First-principles data

[HSE06@PBE] Rb2TeSe4 [C2/m]: theoretical band gap E_g = 1.46 eV
[PBEsol] Cs3CuAu2Zr3N6 [C222] (remark: doubtful: the gap is so narrow that the bands may be crossed or inverted): theoretical band gap E_g = 0.08 eV
[HSE06@PBE] beta-NaS(11-20) surface, 6.8 Å thin film: theoretical band gap E_g = 2.32 eV
[r²SCAN] gamma-Y2Si2O7 [P21/c]: theoretical band gap E_g = 5.61 eV
[vdW-DF] ZnWO4 [P2/c], (001) surface, 5.0 Å film: theoretical band gap E_g = 3.76 eV
[LDA] Rh(110) surface, 6.7 Å thin film: theoretical band gap E_g = 0.00 eV [observed: bulk Rh (Fm-3m): band gap = 0 eV (a metal, no gap)]
[LDA] ordered Ta0.25Nb0.75S2, freestanding sheet: theoretical band gap E_g = 0.00 eV
[LDA] MoO2, (100) surface slab, ~9 Å thick, outermost O replaced by Se: theoretical band gap E_g = 0.00 eV